Computed values

ScTe2Sb3Se (R3m), (11-20) surface, 8.3 Å film
functional: r2SCAN+D3(BJ)-ATM
remark: doubtful: the gap is so narrow that the bands may be crossed or inverted
calculated min. direct gap: 0.358 eV

wurtzite indium phosphide, (11-20) slab, film 4.1 angstroms in thickness
functional: HSE06@PBE
calculated min. direct gap: 2.703 eV
measured: InP (P63mc): band gap = 1.42 eV (nanostructure, 300 K, photoluminescence)